Simulation summary

Crystal  Symmetry  Case  Theory  Remark  Result  observed
orthorhombic GeS  #62  two-dimensional structure, 1 layer  r2SCAN  -  ionisation energy 5.17 eV  GeS (orthorhombic (GeS-type, Pnma)): ionisation energy = 5.7 eV (photoemission)
In2AlSb3  #8  titanium on the indium site (site 4 of 4), 25% Ti  PBEsol  -  net μ_spin per cell 1 Bohr magnetons; maximum site-projected spin moment 0.806 Bohr magnetons  -
Sr2ZrRuO6  #12  -  PBE  -  magnetic moment per atom 0.20 μB per atom  -
Au2Al  -  thin film exposing the (001) face, about 9 Å thick, with In for the outermost Au  PBE  -  workfunction 3.87 eV  -
SnSi  #119  -  PET-OMAD-S (machine-learned potential)  -  volume per atom 21.1 A^3/atom  -
WMoS3Se  P3m1  Re substituting for Mo, 1 in 4  PET-OMat-S (machine-learned potential)  doubtful: it includes the strain energy of another functional's geometry  substitutional energy 1.32 eV  -
δ-Al3Ni2  P-3m1  (0001) surface, 9.7 Å film  LDA  doubtful: it includes the strain energy of another functional's geometry  surface energy per unit area 1.90 J/m2  -
(100) RuPtO4 surface  #65  12.9 Å film  MACE-MPA-0 (machine-learned potential)  -  surface energy per unit area 0.99 J/m2  -